Simulation summary

## D022-TiGa3, -1% axial strain in the [110] direction
DFT (PBE) results
average volume per atom: 15.8 A^3/atom
experiment: unstrained TiGa3 (I4/mmm): volume 15.75 Å³/atom (diffraction)

## rock-salt silver chloride (Fm-3m)
PET-OMat-S (machine-learned potential) results
average volume per atom: 22.0 A^3/atom
experiment: volume 21.33 Å³/atom (diffraction)

## Hf3ZrO8 (P-42m), -0.5% axial strain in the [001] direction
PET-MAD-S 1.6 (machine-learned potential) results
average volume per atom: 11.1 A^3/atom

## Al4Se3S (P3m1)
rev-vdW-DF2 results
average volume per atom: 24.4 A^3/atom

## Sn4ZnSe5 (I4/mmm), at a pressure of 1 GPa
PET-OMAD-S (machine-learned potential) results
average volume per atom: 24.5 A^3/atom

## GaAl3O6 (R-3), R-3 order with 50% unlike pairs
SevenNet-0+D3(BJ) (machine-learned potential) results
average volume per atom: 8.9 A^3/atom

## LiLa2RuO6 (P21/c), -1.5% uniaxial strain along [010]
DFT (PBE) results
remark: not the ground state
average volume per atom: 12.6 A^3/atom
experiment: unstrained LiLa2RuO6 (P21/c): volume 12.20 Å³/atom (diffraction)

## Sn2Ge2SSe3 (R-3m), +2.4% biaxial strain in the (0001) plane
DFT-LDA results
average volume per atom: 23.2 A^3/atom

## 4H-germanium (P6_3/mmc), (0001) biaxial strain, ε = +1%
GFN1-xTB (tight binding) results
average volume per atom: 24.7 A^3/atom
experiment: unstrained Ge (Fd-3m): volume 22.63 Å³/atom (298 K, diffraction)

## InGa2PSb2 (Imm2), +0.8% axial strain in the [100] direction
DFT (PBE) results
average volume per atom: 29.1 A^3/atom

## MgAgP (Pnma), (001) biaxial strain, ε = +1.5%
DFT (PBE) results
average volume per atom: 18.0 A^3/atom

## α-magnesium bismuthide (P-3m1)
PBEsol+D3(BJ) results
average volume per atom: 26.2 A^3/atom

## CoWP (Pnma)
DFT (r2SCAN) results
average volume per atom: 12.0 A^3/atom

## 10H-zinc sulphide (P6_3mc), +1.5% axial strain in the [11-20] direction
Stillinger-Weber (force field) results
average volume per atom: 19.8 A^3/atom
experiment: unstrained ZnS (10-layer polytype, P63mc): volume 19.76 Å³/atom (diffraction)

## Ga6AlSb7 (Cm)
DFT (PBE) results
average volume per atom: 30.1 A^3/atom

## SnGe2Si (Cm), Cm ordering, 50% unlike pairs
DFT-LDA results
average volume per atom: 23.8 A^3/atom

## Se2MoO9 (Cmmm), at a pressure of 3 GPa
PET-MAD-S 1.6 (machine-learned potential) results
average volume per atom: 12.6 A^3/atom

## β-mercury (I4/mmm)
PET-OMat-S (machine-learned potential) results
remark: doubtful: it relaxed to a cell whose proportions differ from the given one's by over 8%
average volume per atom: 30.1 A^3/atom
experiment: Hg (P21/c): volume 45.13 Å³/atom (diffraction)

## AlB2-type HfB2 (P6/mmm), at 12 GPa
DFT (PBEsol) results
average volume per atom: 9.4 A^3/atom
experiment: HfB2 (P6/mmm) at ambient pressure: volume 9.90 Å³/atom (diffraction)

## Hf2Zr2N3 (R3m)
PET-OMAD-S (machine-learned potential) results
average volume per atom: 13.2 A^3/atom

## HfZr2Nb2N5 (Cm), -1.5% uniaxial strain along [010]
DFT (PBEsol) results
average volume per atom: 11.1 A^3/atom

## Li4SrSe2Br2 (P4/mmm), +1.5% axial strain in the [110] direction
DFT (PBE) results
average volume per atom: 26.3 A^3/atom

## Pb5C4Ge (P3m1)
PET-OMAD-S (machine-learned potential) results
average volume per atom: 20.5 A^3/atom

## BiRu2AsO6 (R3), -0.5% biaxial strain in the (0001) plane
DFT (PBEsol) results
average volume per atom: 11.5 A^3/atom